{"compound": "monoclinic Sr₂Ni₇Cd₃O₁₄", "space_group": "No. 12", "method": "PBE+U", "atomic volume [Å^3/atom]": 12.2}
{"compound": "monoclinic Ag₃Cu₃Al₂", "space_group": "No. 6", "method": "DFT-LDA", "atomic volume [Å^3/atom]": 13.7}
{"compound": "CoPb2TeO6", "space_group": "Fm-3m", "measured": "volume 12.82 Å³/atom (diffraction)", "method": "DFT (PBE)", "remark": "not the ground state", "atomic volume [Å^3/atom]": 13.2}
{"compound": "FePtPd2", "space_group": "F-43m", "method": "EAM (force field)", "atomic volume [Å^3/atom]": 13.8}
{"compound": "zinc-blende HfC", "space_group": "F-43m", "method": "DFT (PBE)", "atomic volume [Å^3/atom]": 16.0}
{"compound": "KLiTaNbO6", "space_group": "R3", "method": "SCAN", "atomic volume [Å^3/atom]": 12.5}
{"compound": "monoclinic ordered SnS₀.₇₅Se₁.₂₅", "space_group": "No. 8", "system": "-1% (100) biaxial strain", "method": "PBE+D3(BJ)", "atomic volume [Å^3/atom]": 24.3}
{"compound": "La2Zr2O7", "space_group": "Fd-3m", "system": "+0.5% uniaxial strain along [111]", "measured": "unstrained La2Zr2O7 (Fd-3m): volume 14.26 Å³/atom (diffraction)", "method": "PET-OMat-S (machine-learned potential)", "atomic volume [Å^3/atom]": 14.6}
{"compound": "tetragonal ordered In₀.₅Al₀.₅Sb", "space_group": "No. 115", "method": "DFT (PBEsol)", "atomic volume [Å^3/atom]": 31.5}
{"compound": "In", "space_group": "I4/mmm", "measured": "volume 26.02 Å³/atom (diffraction)", "method": "PBE+D3", "atomic volume [Å^3/atom]": 26.7}
{"compound": "rhombohedral InGaNAs", "space_group": "No. 160", "system": "-3% (0001) biaxial strain", "method": "DFT (PBE)", "atomic volume [Å^3/atom]": 18.9}
{"compound": "Ba2ZrTiO6", "space_group": "P4mm", "system": "started as P4mm", "method": "PET-MAD-S 1.6 (machine-learned potential)", "atomic volume [Å^3/atom]": 13.9}
{"compound": "trigonal BAlSb₂", "space_group": "No. 156", "method": "DFT (PBE)", "atomic volume [Å^3/atom]": 24.3}
{"compound": "Sc2In2Al3N7", "space_group": "R3m", "system": "+3% biaxial strain in the (0001) plane", "method": "SevenNet-0 (machine-learned potential)", "atomic volume [Å^3/atom]": 11.1}
{"compound": "trigonal Ti₃Nb₃Al₂C₄", "space_group": "No. 164", "method": "DFT (PBEsol)", "atomic volume [Å^3/atom]": 12.8}
{"compound": "monoclinic NiCuSe₂S₂", "space_group": "No. 10", "method": "DFT (PBEsol)", "atomic volume [Å^3/atom]": 16.7}
{"compound": "trigonal Zn₂PbTe₃", "space_group": "No. 156", "method": "DFT-LDA", "atomic volume [Å^3/atom]": 31.4}
{"compound": "AlBNP", "space_group": "P-6m2", "method": "DFT-LDA", "atomic volume [Å^3/atom]": 14.4}
{"compound": "stannite Cu₂CdSiTe₄", "space_group": "No. 121", "system": "+0.8% [110] uniaxial strain", "method": "PET-OMAD-S (machine-learned potential)", "atomic volume [Å^3/atom]": 27.5}
{"compound": "tetragonal BaTiO3", "space_group": "P4mm", "system": "-1.2% uniaxial strain along [110]", "measured": "unstrained BaTiO3 (P4mm): volume 12.86 Å³/atom (diffraction)", "method": "DFT (PBEsol)", "atomic volume [Å^3/atom]": 12.8}
{"compound": "Hg4SeTe2S", "space_group": "Aem2", "system": "-1.5% biaxial strain in the (001) plane", "method": "Stillinger-Weber (force field)", "atomic volume [Å^3/atom]": 29.6}
{"compound": "trigonal SrMn₂As₂", "space_group": "No. 164", "method": "DFT (PBE)", "atomic volume [Å^3/atom]": 22.5}
{"compound": "orthorhombic HAlO₂", "space_group": "No. 31", "measured": "volume 7.05 Å³/atom (diffraction)", "method": "r2SCAN meta-GGA", "atomic volume [Å^3/atom]": 7.1}
{"compound": "monoclinic GeSi₂O₆", "space_group": "No. 5", "system": "+3% (001) biaxial strain", "method": "rigid-ion Morse (force field)", "atomic volume [Å^3/atom]": 14.5}